DFT results

Q: What does rVV10 give for monoclinic CuOF [C2/m]?
A: The net spin moment is 0.29 μB/atom.

Q: What does SOGGA give for Tl2RuCl2Br4 [C2/m] (-1.5% biaxial strain parallel to (010))?
A: The net spin moment is 0.22 μB/atom.

Task: estimate the r2SCAN result for CaIrO3-type ferric oxide.
Answer: net spin moment 1.98 μB/atom
Experimentally, Fe2O3 (γ, Fd-3m) has a saturation moment per atom of 0.48 μB (per Fe8/3O4 formula unit).

Q: What does WC give for B2 CoFe [Pm-3m] (+4.5% biaxial strain in the (110) plane)?
A: The net spin moment is 2.26 μB/atom.
Experimentally, unstrained CoFe (Pm-3m) has a saturation moment per atom of 2.4 μB (nearly complete atomic order).

Task: estimate the vdW-DF2 result for trigonal Na<sub>3</sub>K<sub>3</sub>Zn<sub>2</sub>NiO<sub>6</sub> [P31m].
Answer: net spin moment 0.19 μB/atom

Task: estimate the PBEsol+SOC result for L10 CoPt [P4/mmm] (biaxially strained by -2.25% in the (001) plane).
Answer: net spin moment 1.04 μB/atom
In the lab, unstrained CoPt (P4/mmm) shows a net moment of 1.2 μB/atom.

Q: What does HISS give for Ca2CrO3Br [P4/nmm] (remark: not the ground state)?
A: The net spin moment is 0.43 μB/atom.

Q: What does LDA give for orthorhombic HoSCl [Pmmn] (at 2 GPa)?
A: The net spin moment is 1.33 μB/atom.

Q: What does LAK give for CoFe3PtNi [Pm]?
A: The net spin moment is 1.92 μB/atom.

Q: What does r2SCAN give for orthorhombic Y<sub>3</sub>Co<sub>3</sub>Sn [Cmcm] (remark: doubtful: two programs disagree under PBEsol)?
A: The net spin moment is 0.34 μB/atom.

Task: estimate the HSE06 result for trigonal FePtF<sub>6</sub> [P-31c] (collinear AFM, moments changing sign from one (0001) plane to the next).
Answer: net spin moment 0.00 μB/atom

Task: estimate the PBEsol result for tetragonal TiMn<sub>2</sub>Fe<sub>5</sub> [I4/mmm] (biaxially strained by -3% in the (001) plane) (remark: doubtful: it relaxed to a cell whose proportions differ from the given one's by over 8%).
Answer: net spin moment 0.57 μB/atom

Task: estimate the PBEsol result for cubic Mn<sub>23</sub>Si<sub>6</sub> [Fm-3m] (at 1.5 GPa).
Answer: net spin moment 0.68 μB/atom

Task: estimate the r2SCAN result for triclinic Cd<sub>2</sub>Mn<sub>2</sub>SSe<sub>3</sub> [P1].
Answer: net spin moment 0.00 μB/atom

Task: estimate the WC result for tetragonal Rh<sub>4</sub>Co<sub>2</sub>In<sub>2</sub>BC [I4/mmm].
Answer: net spin moment 0.10 μB/atom

Task: estimate the CAM-B3LYP result for trigonal TlCdCrBr<sub>6</sub> [P312].
Answer: net spin moment 0.33 μB/atom

Task: estimate the PBEsol result for hexagonal EuCu [P6<sub>3</sub>/mmc].
Answer: net spin moment 3.64 μB/atom

Task: estimate the WC result for cubic TaCo [Pm-3m] (remark: not the ground state).
Answer: net spin moment 0.84 μB/atom

Task: estimate the r2SCAN result for rhombohedral Mn<sub>2</sub>V<sub>3</sub>AlS<sub>8</sub> [R-3m] (constrained to the Mn<sub>2</sub>Cr<sub>3</sub>AlS<sub>8</sub> lattice).
Answer: net spin moment 0.29 μB/atom

Task: estimate the PBEsol result for tetragonal FeAg<sub>7</sub> [I4/mmm].
Answer: net spin moment 0.00 μB/atom

Task: estimate the LDA result for Ta4Cr3C7 [R3] (spins up-up-down) (remark: doubtful).
Answer: net spin moment 0.00 μB/atom

Task: estimate the PBEsol result for Mn2RuGa [P4/mmm] (remark: not the ground state).
Answer: net spin moment 1.17 μB/atom
As measured, Mn2RuGa (C1b, F-43m) has a saturation moment per atom of 0.1 μB (cubic film).

Q: What does HSE06 give for tetragonal Ti<sub>4</sub>CoIr<sub>8</sub>Al<sub>3</sub> [P4/mmm] (at 8 GPa)?
A: The net spin moment is 0.17 μB/atom.

Task: estimate the r2SCAN result for tetragonal Cs<sub>2</sub>RbRuF<sub>6</sub> [I4/m].
Answer: net spin moment 0.10 μB/atom